When Zr2Ti2VN5 (space group Imm2) is calculated with LDA, the density of states within about 0.2 eV of the Fermi level is 0.522 states/eV per atom and the largest spin moment on one atom is 0.000 μB.

We ran PBE on a (0001)-oriented surface of α-quartz SiO2 (9.1-Å-thick slab) and found that its ionization energy is 8.48 eV. Experiment gives SiO2 (amorphous) an ionisation energy of 9.4 eV.

When a (110)-oriented surface of CdTe (13.8-Å-thick slab) is calculated with PBE, the ionization energy is 5.22 eV. When it is measured, the ionisation energy is 5.78 eV ((110) face).

We ran r²SCAN+D3(BJ) on a neutral missing Mo atom in ordered W0.5Mo0.5SSe (space group P-6m2) (supercell size: 24 atoms, reference: pure elements) (remark: doubtful: it includes the strain energy of another functional's geometry) and found that its defect formation energy is 7.01 eV.

We ran vdW-DF on a 2D sheet of Sn3MgO4 (space group Amm2) (number of layers: 1) (remark: doubtful) and found that its electron affinity is 1.83 eV.

When gamma-InSe (space group R3m) is calculated with PBE+D3(BJ), the volume is 29.3 Å³/atom.

We ran revTPSS on Ta2MoSiN2 (space group Amm2) and found that its density of states within about 0.4 eV of the Fermi level is 0.357 states/eV per atom.

When a (110)-oriented surface of MoB4 (space group Immm) (10.1-Å-thick slab) is calculated with revPBE, the work function is 4.92 eV.

When cubic BP is calculated with PBEsol, the shear modulus (Hill average) is 163.6 GPa, the Young's modulus (Hill average) is 371.2 GPa, the elastic constant C11 is 346.2 GPa, the elastic constant C12 is 80.76 GPa and the elastic constant C44 is 188.2 GPa. In experiments on it, the shear modulus is 136 GPa, the Young's modulus is 324 GPa, the C11 is 315 GPa (293 K), the C12 is 100 GPa (zincblende, 298 K, Brillouin scattering) and the C44 is 160 GPa (293 K).

We ran RPBE on Hf3Co3Ge2Si (space group P-6) and found that its density of states within about 0.4 eV of the Fermi level is 0.612 states/eV per atom and its spin polarisation near the Fermi level is 3.27 %.

When a thin (110)-oriented layer of MgO (~14 Å thick, outermost Mg replaced by Ni) is calculated with LDA, the work function is 5.59 eV.

We ran PBEsol on a Cu dopant on a Ni site (site 6 of 6) in Ti2TaNi6Pt3 (space group Pmm2) (Cu doping level: 16.7%) and found that its density of states within about 0.4 eV of the Fermi level is 0.792 states/eV per atom.

When a (100)-oriented surface of Ni2Cu (space group I4/mmm) (3.7-Å-thick slab) is calculated with PBEsol, the work function is 4.60 eV.

When a (001) film of K (about 8 Å thick) is calculated with PW91, the density of states within about 0.2 eV of the Fermi level is 0.832 states/eV per atom.

We ran PBE on a thin (100)-oriented layer of TiO2 (~9 Å thick, outermost O replaced by S) and found that its electron affinity is 6.06 eV.

When ThRhSi3 (space group I4mm) is calculated with r²SCAN+SOC, the calculated band gap is 0.00 eV. Experiment gives it a band gap of 0 eV (tI10, a metal, no gap).

We ran SevenNet-0 (machine-learned potential) on ordered Rb0.25Na0.75MgF3 (space group Im-3m) and found that its highest zone-centre vibration of the computed cell is 474.6 cm⁻¹.

We ran PBE+D3(BJ) on a 2D sheet of TiS2 (space group P-3m1) (2-layer) (remark: doubtful) and found that its density of states within about 0.2 eV of the Fermi level is 0.137 states/eV per atom.

We ran r²SCAN+D3(BJ)-ATM on a (010)-oriented surface of ordered NbAs0.5P0.5 (space group Imm2) (5.1-Å-thick slab) and found that its density of states within about 0.2 eV of the Fermi level is 0.910 states/eV per atom.

We ran PBEsol on Pd5CdAs (space group P4/mmm) and found that its density of states within about 0.4 eV of the Fermi level is 0.383 states/eV per atom.

We ran PBE on a (110)-oriented surface of CoAl3 (space group P4/mmm) (3.9-Å-thick slab) and found that its work function is 4.45 eV.

We ran optB88-vdW on a (010)-oriented surface of ordered Sc0.25Al0.75N (space group Cm) (4.8-Å-thick slab) and found that its ionization energy is 4.88 eV.

When a neutral Zn-on-Mg antisite (site 4 of 4) in Mg7ZnO8 (space group Cmmm) (64-atom cell) is calculated with HSE03, the calculated widest gap near the Fermi level is 5.258 eV and the calculated gap between filled and empty levels is 5.258 eV.

We ran PBE on a (11-20)-oriented surface of LiAlS2 (space group P3m1) (5.6-Å-thick slab) and found that its ionization energy is 6.44 eV.